{"formula": "(001)-oriented Ta6B4C5 surface", "sg": "C2/m, #12", "xc": "DFT-r2SCAN", "surface formation energy [J/m^2]": 1.44}
{"formula": "Be3ZnTe4", "sg": "P-43m, #215", "xc": "DFT-r2SCAN", "ion-clamped dielectric constant (r²SCAN)": 7.11}
{"formula": "CdHgP4", "sg": "Pc, #7", "xc": "r2SCAN+rVV10", "D_calc [g/cm^3]": 5.26, "formation energy ΔEcp relative to the most competing phases [meV atom⁻¹]": 39, "E_coh per atom [eV per atom]": 2.78}
{"formula": "HgBa2O3", "sg": "R-3m, #166", "xc": "DFT-r2SCAN", "cell volume per atom [Å3/atom]": 22.7}
{"formula": "(10-14)-oriented NbAlCa2O6 surface", "sg": "R3, #146", "xc": "DFT-r2SCAN", "surface formation energy [J/m^2]": 1.10}
{"formula": "K2Sn2O3", "sg": "Pmmn", "xc": "r2SCAN+rVV10", "bulk elastic modulus [GPa]": 31}
{"formula": "Au21Ag2Ba4Cs2", "sg": "C2/m, #12", "xc": "r2SCAN+rVV10", "formation energy from the elements [eV per atom]": -0.38}
{"formula": "LuCaLi3SiN4", "sg": "C2/m, #12", "xc": "DFT-r2SCAN", "formation energy from the elements [eV per atom]": -1.12}
{"formula": "ScP", "sg": "F-43m", "xc": "r2SCAN+rVV10", "cell volume per atom [Å3/atom]": 25.7, "lab value": "ScP (Fm-3m): volume 18.74 Å³/atom (diffraction)"}
{"formula": "Nb6Ba4O13", "sg": "I4/mmm, #139", "xc": "DFT-r2SCAN", "area-averaged γ of the equilibrium crystal shape (ECS) [J/m^2]": 0.83, "Wulff area ratio A_{hkl}/A_total for the dominant form [%]": 56, "flatness of the minimum-surface-energy crystal shape": 2.58, "elongation of the Wulff shape": 1, "equilibrium morphology sphericity": 0.76, "ΔEf (5 nm particle) [eV per atom]": -2.765}
{"formula": "NaLaMgTeO6", "sg": "Pc", "case": "(112) surface", "xc": "DFT-r2SCAN", "surface formation energy [J/m^2]": 1.35}
{"formula": "CuFe3Mn4As4", "sg": "P4/nmm, #129", "xc": "DFT-r2SCAN", "bulk elastic modulus [GPa]": 95}